DFT results

* monoclinic Ca3V2O8 in C2/m, Te dopant on a Ca site (Te_Ca) (site 2 of 2), 1 of 12 replaced: r2SCAN (remark: doubtful: two programs disagree under PBEsol) max. atomic spin moment ms 0.391 Bohr magnetons
* betaII-Li2MnSiO4: HLE16 max. atomic spin moment ms 4.637 Bohr magnetons
* monoclinic RbCrCl3 in C2/c: LDA (remark: not the ground state) max. atomic spin moment ms 3.809 Bohr magnetons
* KErS2 in R-3m: HSE06 max. atomic spin moment ms 2.995 Bohr magnetons
* monoclinic CrPO5 in Cc: mBEEF max. atomic spin moment ms 1.184 Bohr magnetons
* W2MoVO8, slab model of the (010) surface, thickness t ≈ 10 Å (ordered-cell indices): HSE06 (remark: doubtful) max. atomic spin moment ms 2.103 Bohr magnetons
* trigonal Rb2LiCrI6 (10-10) surface in P-3m1, 13.6-Å-thick slab: r2SCAN max. atomic spin moment ms 3.195 Bohr magnetons
* orthorhombic CrMnSb2O8 in Cmmm: r2SCAN+rVV10 (remark: not the ground state) max. atomic spin moment ms 3.483 Bohr magnetons
* MnTeMoO6 in P21212, sheet, 1 layer: rVV10 (remark: not the ground state) max. atomic spin moment ms 4.222 Bohr magnetons
* tetragonal NpCl4 (1 1 0) surface in I4_1/amd, 11.6-Å-thick slab: r2SCAN (remark: doubtful: the cell isn't fully relaxed) max. atomic spin moment ms 2.974 Bohr magnetons
* orthorhombic MnFeGe (0 1 0) surface in Pmmn, 3.8-Å-thick slab: mBEEF max. atomic spin moment ms 3.999 Bohr magnetons
* huntite-type LaFe3B4O12: r2SCAN+rVV10 (remark: not the ground state) max. atomic spin moment ms 4.192 Bohr magnetons
* ilmenite NiTiO3 in R-3, Pd dopant on a Ni site (PdNi), 1 of 8 replaced: M08-HX (remark: not the ground state) max. atomic spin moment ms 1.781 Bohr magnetons
* Cu3P2O8 in R3: LDA+U (remark: not the ground state) max. atomic spin moment ms 0.691 Bohr magnetons [measured: Cu3P2O8 (P-1): ordered moment = 0.68 μB (for Cu)]
* NpSeO5, nanosheet: mBEEF max. atomic spin moment ms 1.064 Bohr magnetons
* orthorhombic PuBr3 in Cmcm: LDA (VWN) max. atomic spin moment ms 4.925 Bohr magnetons